DFT results

With PET-OMat-S (machine-learned potential), we obtain for ZrMnCu4 (space group F-43m) a heat of formation of 0.0 eV per atom. Calculations on Ag-site Pt (site 4 of 7) in Ag13Pd3 (space group #38) (on 1 of 26 sublattice sites) with GGA-PBEsol yield a density of states within about 0.4 eV of the Fermi energy of 0.289 states/eV per atom. With GGA-PBEsol, we obtain for bismuth oxyselenide (001) (space group #15) (d_slab = 8.6 Å) a specific surface energy of 0.5 J m-2. With r2SCAN meta-GGA, we obtain for Pt3Co (110) (space group #47) (d_slab = 6.6 Å) (remark: doubtful) a spin polarization P close to the Fermi level of -55.80 %. Calculations on MgTa2S4 (space group Imm2) with HSE06 hybrid DFT yield a calculated largest Eg near the Fermi energy of 0.526 eV and a calculated HOMO-LUMO energy gap ΔEHL of 0.526 eV. With DFT-LDA, we obtain for Zn-site Au in ZnBa2As2 (space group #15) (on 1 of 6 sublattice sites) (remark: doubtful) a cell spin magnetic moment of 0.001 μB and a largest on-site spin moment of 0.000 μB. With GGA-PBEsol, we obtain for Sn2Hg3Cs2S8 (space group #2) a VRH shear modulus G of 7.76 GPa, a VRH-averaged elastic modulus E of 20.09 GPa, a ν (Hill average) of 0.295, a polycrystalline longitudinal sound velocity of 2.264 km/s, a polycrystalline transverse sound velocity of 1.221 km/s and a Debye temperature (elastic) of 132.1 K. With revTPSS, we obtain for a neutral Ag vacancy in SrAgGe3 (space group I4mm) (25-atom cell, from the pure elements) (remark: doubtful: it includes the strain energy of another functional's geometry) a ΔEf of 0.5 eV. Calculations on a neutral H interstitial in LiIO3 (space group P3) (30-atom cell) with mBJ yield a calculated largest Eg near the Fermi energy of 2.690 eV and a calculated HOMO-LUMO energy gap ΔEHL of 0.000 eV. Measurements on undoped LiIO3 (P63) find an optical gap of 4.0 eV (single crystal, approximate one-photon absorption edge). Calculations on Ir2K2Te3Se (space group #8) with GGA-PBEsol (remark: doubtful) yield an average electron effective mass of 0.25 m_e. Calculations on terbium tantalate (space group #15) with MGGAC yield a total magnetic moment per atom of 1.0 μB per atom. Calculations on WTiTaZrC4 (space group #8) with HISS yield a V/N of 11 Å^3/atom. With GGA-PBEsol, we obtain for rock-salt plutonium monophosphide a density of states within about 0.4 eV of the Fermi energy of 2.858 states/eV per atom, a spin polarization P close to the Fermi level of 94.00 % and a largest on-site spin moment of 4.504 μB. In the lab, PuP (Fm-3m) shows an ordered moment of 0.75 μB (for Pu). With HSE06 hybrid DFT, we obtain for PdK2S2 (100) (space group #55) (d_slab = 10.2 Å) a valence band maximum below the vacuum level of 4.3 eV. With GGA-PBEsol, we obtain for Ir4FeCa2Ge3 (space group #115) (remark: not the ground state) a unit-cell edge length a of 4.118 Å and a unit-cell edge length c of 10.26 Å. With r2SCAN+D4, we obtain for the (010) surface of Ag2GaS3 (space group Cc) (12.0 Å film) a density of states within about 0.2 eV of the Fermi energy of 0.668 states/eV per atom. Calculations on the (001) surface of K2IrO4 (space group C2/m) (17.4 Å film) with HSE06 hybrid DFT (remark: doubtful) yield a CBM depth below vacuum of 2.9 eV. With DFT-LDA, we obtain for AgPd2Sb (110) (space group #225) (d_slab = 11.4 Å) (remark: doubtful: it includes the strain energy of another functional's geometry) a specific surface energy of 1.1 J m-2. With GGA-PBEsol, we obtain for the (11-20) surface of Nb3PdS6 (space group R-3) (5.8 Å film) a specific surface energy of 0.6 J m-2. Calculations on Al2Ag5 (10-11) (space group #166) (d_slab = 10.0 Å) with vdW-DF3-opt1 (remark: doubtful: it includes the strain energy of another functional's geometry) yield a specific surface energy of 1.2 J m-2. Calculations on Mo substituting for Hf in CrHfAs2 (space group P-3m1) (1 in 8) with r2SCAN meta-GGA yield a density of states within about 0.4 eV of the Fermi energy of 0.419 states/eV per atom, a spin polarization P close to the Fermi level of -0.44 %, a cell spin magnetic moment of 0.253 μB and a largest on-site spin moment of 3.127 μB. With MACE-MPA-0 (machine-learned potential), we obtain for O-site S in ferroelectric lithium tantalate (space group #161) (on 1 of 24 sublattice sites) a substitution energy E_sub of 4.8 eV. Calculations on YLuO4 (space group #8) with MACE-MPA-0 (machine-learned potential) yield a heat of formation of -3.2 eV per atom. Calculations on Pd3Ca2 (space group #64) with PET-OMat-S (machine-learned potential) yield a V/N of 22 Å^3/atom.